DFT results

Calculations on indium(I) sulfide in Cmcm, orthorhombic with r²SCAN yield an E_form of -0.41 eV per atom.

With r2SCAN+rVV10, we obtain for AlGaSSe2 in Imm2, orthorhombic (SL with (m, n) = (1, 1)) a calculated bandgap energy of 2.28 eV.

Calculations on Ti2Mn in I4/mmm, tetragonal with TPSS yield an E_form of -0.18 eV per atom.

With r2SCAN+D3(BJ)-ATM, we obtain for Ag4SbBi in F-43m, cubic a volume per atom of 20.9 Å3/atom.

Calculations on NiIr2Si2 in P-3m1, trigonal with RPA@r2SCAN yield an E_form of -0.47 eV per atom.

Calculations on SnSeS in P3m1 (3 + 3 superlattice) with rVV10 yield a calculated bandgap energy of 0.48 eV. In the lab, SnSeS (alloy, P-3m1) shows a band gap of 1.59 eV (nanostructure, diffuse reflectance).

With r²SCAN, we obtain for Hf2Al3 in Fdd2, orthorhombic a volume per atom of 17.9 Å3/atom.

Calculations on CoNiAu2Cu2In2 in P-4m2, tetragonal (SL with (m, n) = (1, 1)) with LDA (remark: not the ground state) yield a N(E) within ~0.4 eV of EF of 0.601 states/eV per atom, a spin polarization near the Fermi level of -26.20 % and a maximum site-projected spin moment of 0.849 μ_B.

With LDA, we obtain for Pb3SnSe2Te2 in Cm, monoclinic (remark: doubtful: it includes the strain energy of another functional's geometry) an E_form of -0.42 eV per atom.

With HSE, we obtain for delafossite copper gallium oxide an a of 2.980 Å, a unit-cell parameter c of 17.14 Å, a crystal density of 6.247 g cm⁻³, a mean NN distance of 1.888 Å and an average distance between Ga and its 6 nearest neighbours of 1.991 Å. Measurements on it find a = 2.98 Å (delafossite) and a density of 6.034 g/cm³ (X-ray).

Calculations on ordered CuCNSe0.5S0.5 in P3m1, trigonal (SL with (m, n) = (1, 1)) with r²SCAN yield a volume per atom of 18.3 Å3/atom.

Calculations on VZnGa2 in I-4m2 with MS2 yield a N(E) within ~0.4 eV of EF of 0.506 states/eV per atom.

Calculations on Ni3HgAlGa in Pmmm, orthorhombic (SL with (m, n) = (2, 2)) with r²SCAN yield an average distance between Ga and its 8 nearest neighbours of 2.470 Å.

Calculations on ordered Hf0.5Zr0.5O2 in Pm, monoclinic (SL with (m, n) = (3, 3)) with HSE yield a calculated bandgap energy of 5.27 eV.

Calculations on CuSiAsTe in R3m, rhombohedral with OFR2 (remark: doubtful: it includes the strain energy of another functional's geometry) yield an E_form of -0.01 eV per atom.

With WC, we obtain for ScNbN2 in R3m, rhombohedral (remark: doubtful: it includes the strain energy of another functional's geometry) an E_form of -1.97 eV per atom.